CuF$_3$ (R$\bar{3}$c); r²SCAN; heat of formation: -1.65 eV atom⁻¹
Eu3ErGa2 (Pmc21); r²SCAN; heat of formation: -0.43 eV atom⁻¹
Na$_2$Pt$_2$B (P4/mbm); PBEsol; heat of formation: -0.33 eV atom⁻¹
NaBeH$_3$ (C2/m); HSE06; heat of formation: -0.21 eV atom⁻¹
Lu4Nb3O12(AsO4) (P-4); r²SCAN+rVV10; heat of formation: -3.27 eV atom⁻¹
Th3CdN (Pm-3m); r²SCAN; heat of formation: -0.71 eV atom⁻¹
KSrTaO$_4$ (P4/nmm); r²SCAN; heat of formation: -3.00 eV atom⁻¹
ThIn$_3$ (Pm$\bar{3}$m); r²SCAN; heat of formation: -0.46 eV atom⁻¹
HfGeS (P4/nmm); r²SCAN; heat of formation: -1.20 eV atom⁻¹
Sc$_5$Ga$_3$O$_{12}$ (Ia$\bar{3}$d); r²SCAN; heat of formation: -3.11 eV atom⁻¹
InHfBr$_3$F$_2$ (Cm); r²SCAN+rVV10; heat of formation: -2.17 eV atom⁻¹
SiAsH (P3m1); HSE06+D3; heat of formation: 0.01 eV atom⁻¹
LaNbO$_4$ (I4$_1$/amd); r²SCAN; heat of formation: -3.36 eV atom⁻¹
Y$_2$BiO$_2$ (I4/mmm); r²SCAN+rVV10; heat of formation: -2.99 eV atom⁻¹
PdAuAl4 (P4/mmm); PBE; heat of formation: -0.53 eV atom⁻¹
Tl$_2$SeO$_3$ (Cc); optB86b-vdW; heat of formation: -0.88 eV atom⁻¹
Sc$_2$Zr$_3$Si$_3$ (P6$_3$/mcm); r²SCAN; heat of formation: -0.84 eV atom⁻¹
CsKSe$_3$ (Cmc2$_1$); r²SCAN+rVV10; heat of formation: -0.98 eV atom⁻¹
Sr$_2$AsCl (R$\bar{3}$m); r²SCAN+rVV10; heat of formation: -1.99 eV atom⁻¹
Sr$_3$Cu$_2$Zn$_2$Sb$_4$ (P$\bar{3}$m1); r²SCAN; heat of formation: -0.73 eV atom⁻¹
Na$_3$YIn$_2$O$_6$ (C2/m); HSE06; heat of formation: -2.06 eV atom⁻¹
LiBiSe$_2$ (R$\bar{3}$m); r²SCAN+rVV10; heat of formation: -0.83 eV atom⁻¹
SrYHg$_2$ (Fm$\bar{3}$m); r²SCAN; heat of formation: -0.53 eV atom⁻¹
LuNb3H8 (Pm-3m); PBE; heat of formation: -0.31 eV atom⁻¹
Ca$_2$Nb$_2$O$_7$ (Pna2$_1$); r²SCAN; heat of formation: -3.16 eV atom⁻¹ [experiment: Ca2Nb2O7 (P21): formation enthalpy = -3346 kJ/mol (298.15 K)]
matlockite-type SrClF (P4/nmm); r²SCAN; heat of formation: -3.61 eV atom⁻¹
KBF$_4$ (F$\bar{4}$3m); r²SCAN+rVV10; heat of formation: -3.15 eV atom⁻¹ [experiment: KBF4 (Pnma): formation enthalpy = -1881.5 kJ/mol (298 K)]
Li$_2$InAl (F$\bar{4}$3m); PBE; heat of formation: -0.22 eV atom⁻¹
Li3PS4 (Pmn21); r²SCAN; heat of formation: -1.08 eV atom⁻¹
Hg$_2$O (P3$_1$21); r²SCAN+rVV10; heat of formation: -0.29 eV atom⁻¹
ThIr3Al2 (P6/mmm); PBE; heat of formation: -0.89 eV atom⁻¹
Ta2WTe6 (P3m1); rev-vdW-DF2; heat of formation: -0.22 eV atom⁻¹